DFT results

4H-ZnS (P63mc), (11-20) surface, 3.8 Å film by HSE06@PBE -> calculated minimum direct energy gap 4.119 eV [observed: bulk ZnS (4H, P63mc): band gap = 3.85 eV]
hexagonal-diamond germanium, (0001) surface plane, 6.6 Å thick hydrogen-passivated film by rSCAN -> calculated minimum direct energy gap 0.800 eV
1T-hafnium(IV) selenide, two-dimensional (2D) nanosheet, 5-layer by r2SCAN+rVV10 -> calculated minimum direct energy gap 1.705 eV [observed: bulk HfSe2 (1T, P-3m1): smallest direct gap = 2.02 eV (reflectivity)]
Tl3AsSe3 (R3m), (11-20) surface, 4.9 Å film by HSE06@PBE -> calculated minimum direct energy gap 2.370 eV [observed: bulk Tl3AsSe3 (R3m): band gap = 1.3 eV]
ordered Si0.5Sn0.5 (P-6m2, hexagonal), (0001) surface plane, 21.1 Å thick hydrogen-passivated film by HSE06 (remark: doubtful: differences from other cells or methods may come from unequal k-meshes, smearings or other settings) -> calculated minimum direct energy gap 0.705 eV
BaZnF4 (Cmc21) by B3LYP -> calculated minimum direct energy gap 7.334 eV
ordered Sc0.5In0.5N (R-3m, rhombohedral) by HSEsol -> calculated minimum direct energy gap 3.427 eV
ordered Cd0.5Zn0.5O (P3m1, trigonal), (11-20) surface plane, t_film = 6.9 Å by HSE03 -> calculated minimum direct energy gap 1.994 eV
NbCoPb (F-43m, cubic), (110) surface plane, t_film = 10.6 Å by PBEsol (remark: doubtful: the gap is so narrow that the bands may be crossed or inverted) -> calculated minimum direct energy gap 0.025 eV
W4S3O5 (Cm), sheet, 1 layer by HSEsol -> calculated minimum direct energy gap 2.557 eV
ferroelectric lithium metatantalate (R3c, rhombohedral) by r2SCAN+rVV10 -> calculated minimum direct energy gap 4.406 eV [observed: smallest direct gap = 4.9 eV (298 K)]
wurtzite gallium(III) nitride (P63mc, hexagonal), (10-10) surface plane, t_film = 5.5 Å by revPBE+D3(BJ) -> calculated minimum direct energy gap 2.255 eV [observed: bulk GaN (hexagonal, P63mc): band gap = 3.4 eV]
NaReO4 (I41/a) by HSE06@PBE -> calculated minimum direct energy gap 5.182 eV
HfSSe (C2/m), sheet, 1 layer by r2SCAN+D3(BJ) -> calculated minimum direct energy gap 1.258 eV
chalcopyrite CdSiAs2 (I-42d), (110) surface, 8.5 Å film by PBE -> calculated minimum direct energy gap 0.854 eV [observed: bulk CdSiAs2 (chalcopyrite, I-42d): band gap = 1.55 eV]
ordered Zr0.5Ti0.5O2, (100)-oriented slab, roughly 10 Å in thickness, outermost O sites occupied by Se by PW91 -> calculated minimum direct energy gap 2.133 eV
Mg5CdO6 (C2/m), (100) surface, 13.9 Å film by PBE+D3 -> calculated minimum direct energy gap 1.024 eV
PbSe (lead(II) selenide) (Cmcm, orthorhombic) by PBE -> calculated minimum direct energy gap 0.737 eV [observed: PbSe (rocksalt, Fm-3m): smallest direct gap = 0.29 eV (300 K)]
Bi2InSbTe6 (Cm, monoclinic), two-dimensional (2D) nanosheet, 2-layer by HSE06 -> calculated minimum direct energy gap 0.861 eV
HfMoO5 (Pmn21), (100) surface, 7.7 Å film by PBE0@PBE -> calculated minimum direct energy gap 4.831 eV
Ba2PCl (R-3m, rhombohedral) by PBE -> calculated minimum direct energy gap 1.012 eV
zinc blende indium(III) nitride, (110) surface plane, t_film = 10.6 Å by PBEsol -> calculated minimum direct energy gap 0.452 eV [observed: bulk InN (zincblende, F-43m): band gap = 0.61 eV (direct)]
ordered InTe0.25S0.25Se0.5 (Cm, monoclinic), two-dimensional (2D) nanosheet, 2-layer by HSE06@PBE -> calculated minimum direct energy gap 1.600 eV
ordered Sn0.5Ge0.5SSe (Cm, monoclinic) by PBE+D3(BJ) (remark: doubtful: the gap is so narrow that the bands may be crossed or inverted) -> calculated minimum direct energy gap 0.343 eV